First-principles data

formula & symmetry & case & theory & remark & volume [Å³ per atom] & experiment \\
\hline
MnCo7 & P4/mmm & - & MEAM (force field) & - & 11.1 & - \\
rock salt SnTe & - & P = 1.5 GPa & MACE-MPA-0 (machine-learned potential) & - & 31.5 & SnTe (Fm-3m) at ambient pressure: volume = 31.55 Å³/atom (diffraction) \\
O6SnSr2Zr & No. 83 & under biaxial strain of +2% in the (001) plane & DFT-PBEsol & - & 13.9 & - \\
AsFSr2 & No. 123 & - & DFT (LDA) & - & 24.7 & - \\
Se5TaV & No. 107 & P = 1 GPa & CHGNet 0.3.0 (machine-learned potential) & - & 37.4 & - \\
Ge3S2Se & No. 139 & - & DFT (LDA) & - & 20.0 & - \\
NbCoNi2Al2 & Amm2 & - & MACE-MPA-0 (machine-learned potential) & doubtful: it relaxed to a cell whose proportions differ from the given one's by over 8% & 13.0 & - \\
NiAs-type NiTe & - & [0001] axis strained uniaxially by -2% & PET-OMat-S (machine-learned potential) & - & 18.3 & unstrained NiTe (P63/mmc): volume = 18.15 Å³/atom (diffraction) \\